DFT results

Crystal & Space group & Case & Functional & Remark & Result & observed \\
\hline
TiSnS$_4$ & Cm & - & PBE+D3(BJ) & - & lattice constant a 23.42 Å; lattice constant b 3.519 Å; lattice constant c 6.241 Å; density 3.948 g/cm³; mean distance to the nearest neighbour 2.463 Å; β of the conventional cell 105.3 ° & - \\
bcc Fe & - & (110) surface plane, d$_{slab}$ = 7.9 Å & DFT (PBE) & doubtful: it includes the strain energy of another functional's geometry & surface energy 2.54 J/m² & Fe (Im-3m): mean surface energy 1.95 J/m² \\
δ-Ni2Al3 & P-3m1 & - & vdW-DF-C09 & - & density of states within about 0.2 eV of the Fermi level 0.262 states/eV per atom & - \\
WMoS$_2$Se$_2$ & Cm & two-dimensional crystal, number of layers: 2 & optB88-vdW & - & electron effective mass 0.45 electron masses & - \\
In$_3$GaSc$_2$N$_6$ & Cm & - & DFT (PBEsol) & - & volume 14.3 Å³ per atom & - \\
YVRu2 & P4/mmm & - & WC & - & density of states within about 0.2 eV of the Fermi level 0.751 states/eV per atom; mean Fermi velocity 2.731 10⁵ m/s & - \\
L12 Pt$_3$Zn & Pm$\bar{3}$m & neutral Pt on the Zn site, in the platinum-rich limit, using a cell of 32 atoms & DFT (PBEsol) & - & formation energy 0.00 eV & - \\
CdI2-type MgI2 & P-3m1 & neutral Mg vacancy, 27-atom cell & r2SCANh & - & calculated widest gap near the Fermi level 4.017 eV; calculated gap between filled and empty levels 0.290 eV; largest spin moment on one atom 0.186 μB & - \\
CaPbHfTiO$_6$ & Pm & - & DFT (PBEsol) & - & elastic Debye temperature 360.6 K & - \\
GaTaO$_4$ & I4$_1$/amd & (110) surface plane, d$_{slab}$ = 4.5 Å & r2SCAN+D3(BJ)+SOC & - & calculated band gap 3.14 eV & bulk GaTaO4 (P2/c): band gap 4.61 eV (powder, diffuse reflectance) \\
Pb$_2$GeSn & R3m & Sb-for-Ge substitution, doped with 25% antimony & DFT-LDA & - & density of states within about 0.4 eV of the Fermi level 0.275 states/eV per atom & - \\
GaAlPSb & R3m & Pb-for-Ga substitution, 1 out of 7 & TPSS & - & density of states within about 0.4 eV of the Fermi level 0.149 states/eV per atom & - \\